Simulation summary

r2SCAN+rVV10 gives KCuHfS3 (space group Cmcm) a net magnetic moment of 0.00 μB/atom.
r²SCAN predicts that Co5NiPt2 (space group P4/mmm) has a net magnetic moment of 1.42 μB/atom.
PBE predicts that CrNiP8 (space group P-31c) has a net magnetic moment of 0.00 μB/atom.
r²SCAN predicts that Nd2TeS2 (space group P-3m1) (remark: 4f moments left out) has a net magnetic moment of 0.00 μB/atom.
r²SCAN gives FeSbO3 (space group C2/c) a net magnetic moment of 0.00 μB/atom.
r²SCAN gives Yb2LuNbO6 (space group R3) a net magnetic moment of 0.00 μB/atom.
r²SCAN gives Li3Br2Cl (space group P-3m1) a net magnetic moment of 0.00 μB/atom.
r²SCAN predicts that BiO(PO4) (space group C2/c) has a net magnetic moment of 0.00 μB/atom.
r2SCAN+rVV10 gives BeMnGeTe4 (space group I-4) a net magnetic moment of 0.00 μB/atom.
HSE06 predicts that NaLuO2 (space group R-3m) has a net magnetic moment of 0.00 μB/atom.
r²SCAN gives sodium aluminum tetrafluoride (NaAlF4) (space group P4/mbm) a net magnetic moment of 0.00 μB/atom.
PBE gives Gd4P2Se3 (space group Immm) a net magnetic moment of 0.00 μB/atom.
r²SCAN gives TlCu2GaSe4 (space group Pmn21) a net magnetic moment of 0.00 μB/atom.
r2SCAN+rVV10 predicts that LuTiO3 (space group Pnma) has a net magnetic moment of 0.20 μB/atom.
r²SCAN gives Ce2MgB6C3 (space group P6/mmm) a net magnetic moment of 0.00 μB/atom.
r2SCANh gives MgFeF6 (space group P-1) a net magnetic moment of 0.00 μB/atom.
r²SCAN predicts that nickel monoboride (NiB) (space group I41/amd) has a net magnetic moment of 0.00 μB/atom.
PBE predicts that Ba3Cr4Mn2As6 (space group Immm) has a net magnetic moment of 0.00 μB/atom.
r²SCAN gives Mg3AsP (space group P-3m1) a net magnetic moment of 0.00 μB/atom.
r²SCAN predicts that KAuC2 (space group P4/mmm) has a net magnetic moment of 0.00 μB/atom.
PBE predicts that Ta4VSi3 (space group I4/mcm) has a net magnetic moment of 0.00 μB/atom.
PBE predicts that gadolinium disilicate (Gd2Si2O7) (space group C2/m) has a net magnetic moment of 0.00 μB/atom.
r2SCAN+rVV10 gives CsNaSn2Se5 (space group Cc) a net magnetic moment of 0.00 μB/atom.
r²SCAN predicts that CuAuO2 (space group C2/m) (remark: the magnetic order is undecided) has a net magnetic moment of 0.07 μB/atom.
PBE gives caesium hexafluorozirconate (Cs2ZrF6) (space group P-3m1) a net magnetic moment of 0.00 μB/atom.
r2SCAN+U+rVV10 predicts that FeCl2 (space group P42/nmc) has a net magnetic moment of 0.00 μB/atom. In the lab, FeCl2 (R-3m) shows a saturation moment per atom of 1.467 μB (single crystal, in a saturating field, 4.2 K, saturation magnetisation above the metamagnetic transition).
r2SCAN+rVV10 gives Tl5SmTe4 (space group P-1) (remark: 4f moments left out) a net magnetic moment of 0.00 μB/atom.
r²SCAN predicts that Li7Ag5Se6 (space group P-4m2) has a net magnetic moment of 0.00 μB/atom.
PBE gives Ti2Nb (space group I4/mmm) a net magnetic moment of 0.00 μB/atom.
r²SCAN predicts that Sr2FeRuO6 (space group C2/m) has a net magnetic moment of 0.00 μB/atom.
PBE predicts that TaPtSi (space group Pnma) has a net magnetic moment of 0.00 μB/atom.
r2SCAN+U gives V3MoO6 (space group R3) a net magnetic moment of 0.00 μB/atom.